orthorhombic BaCaSe6 in Amm2
functional: r2SCAN
remark: doubtful: the gap is so narrow that the bands may be inverted
hole effective mass (harmonic mean over directions): 0.264 m0

MgAl2O4 in Cmcm
functional: HSE06
unit cell dimension a: 2.772 Å
cell parameter along the b axis: 9.158 Å
unit-cell edge length c: 9.359 Å
crystal density: 3.977 g/cc
mean nearest-neighbor separation: 1.897 Å
experiment: a = 2.79, b = 9.213, c = 9.397 Å (single crystal, single-crystal X-ray diffraction, on the paper's own axes); MgAl2O4 (spinel): density = 3.6 g/cm³ (polycrystal, true density of electrofused product, pores excluded)

rhombohedral Ga2S3 (gallium sesquisulfide) in R-3c
functional: vdW-DF
volume per atom: 20.2 Å³ per atom
experiment: Ga2S3 (Cc): volume = 21.34 Å³/atom (294 K, diffraction)

hexagonal Ti4AuGaC2 in P-6m2
functional: PBEsol
elastic stiffness constant C44: 78.70 GPa
νH: 0.269
polycrystalline longitudinal sound velocity: 6.135 km/s
aggregate shear-wave velocity VS: 3.447 km/s
Debye temperature from elastic constants: 480.6 K

spinel MgAl2Se4
functional: PBEsol
hole effective mass (harmonic mean over directions): 0.617 m0
Voigt–Reuss–Hill shear modulus: 27.51 GPa
E_VRH: 72.64 GPa
elastic stiffness constant C11: 85.66 GPa
elastic stiffness constant C12: 58.39 GPa

tetragonal TaHf2W3 in P4/mmm, same cell size and shape as TaNb2W3
functional: PET-OMat-S (machine-learned potential)
remark: without LO-TO splitting
maximum zone-center phonon frequency (no LO-TO splitting): 183 cm^-1

Mg3Nd in Fm-3m
functional: PBEsol
remark: without LO-TO splitting
maximum zone-center phonon frequency (no LO-TO splitting): 227 cm^-1

orthorhombic Zr4SnGe in Imma
functional: LDA
DOS within ~0.4 eV of EF: 0.791 states/eV per atom

tetragonal NiAuIn4 in P4/mmm
functional: LDA
DOS within ~0.2 eV of EF: 0.379 states/eV per atom

rhombohedral PtTe in R-3m, -0.8% biaxial strain parallel to (0001)
functional: rVV10
DOS within ~0.2 eV of EF: 0.511 states/eV per atom
mean Fermi speed: 7.355 10⁵ m/s
elastic strain energy: 1.295 meV/atom
average of the two in-plane principal stresses (tension taken as positive): -1.070 GPa

trigonal CuNiSb2 in P-3m1
functional: r2SCAN
crystal density: 8.321 g/cc
mean nearest-neighbor separation: 2.584 Å
unit cell dimension a: 4.062 Å
unit-cell edge length c: 5.107 Å
mean distance between the copper site and the 8 closest atoms: 2.687 Å
experiment: a = 4.051, c = 5.138 Å (diffraction)

rhombohedral ZrOHI in R-3m
functional: r²SCAN+D3(BJ)
electron band mass: 1.18 m0

trigonal ZnAl2SnO6 in P-3m1
functional: r²SCAN+D3(BJ)
theoretical electronic band gap: 0.00 eV

wurtzite zinc telluride
functional: DD-r²SCANH
theoretical electronic band gap: 2.58 eV
experiment: ZnTe (P63mc): band gap = 2.3 eV (nanostructure, micro-photoluminescence of single nanowires at room temperature)

RhPdO2 in R-3m, -3% uniaxial strain along [11-20], other dimensions held
functional: PBEsol
wavenumber of the lowest-lying optical phonon at the Brillouin zone centre (negative if imaginary): 144.7 cm^-1

TiCu7 in Fm-3m, on the lattice of TiIr7
functional: HSE06
remark: doubtful
highest spin moment of any atom: 1.541 μB